First-principles data

Compound & Symmetry & Case & Theory & Remark & Result & lab value \\
\hline
Sc$_{2}$BrCl$_{5}$ & P1, no. 1 & - & r2SCAN+D3(BJ) & doubtful & electron effective mass 3.11 m_e & - \\
Nb$_{4}$TaC$_{2}$N$_{3}$ & P-6m2, no. 187 & - & DFT (PBEsol) & - & bulk modulus 319 GPa & - \\
GaB$_{2}$P$_{2}$Sb & P3m1, no. 156 & - & PET-OMat-S (machine-learned potential) & without LO-TO splitting & highest zone-center phonon 710 cm-1 & - \\
Ru$_{2}$Si$_{3}$ (ruthenium sesquisilicide) & I4/mmm, no. 139 & - & MACE-MPA-0 (machine-learned potential) & - & volume 12.8 Å³/atom & Ru2Si3 (P-4c2): volume = 13.47 Å³/atom (diffraction) \\
Sc2FeCuCo4C2 & I4/mmm & at 2 GPa & hybrid DFT (HSE06) & - & density of states within about 0.2 eV of the Fermi level 0.378 states/eV per atom & - \\
Ba$_{2}$Ga$_{2}$TaNbO$_{10}$ & P-1, no. 2 & - & DFT (LDA) & - & hole mass (harmonic mean over directions) 2.402 m_e & - \\
Ta$_{2}$Pd & I4/mcm, no. 140 & on the lattice of Ta2Ni & DFT (r2SCAN) & - & mean distance to the nearest neighbour 2.568 Å; mean distance from the Pd site to its 10 nearest neighbours 2.597 Å & - \\
V$_{3}$Ir$_{5}$ & Amm2, no. 38 & - & r2SCAN+D3(BJ) & doubtful: it includes the strain energy of another functional's geometry & formation energy -0.54 eV/atom & - \\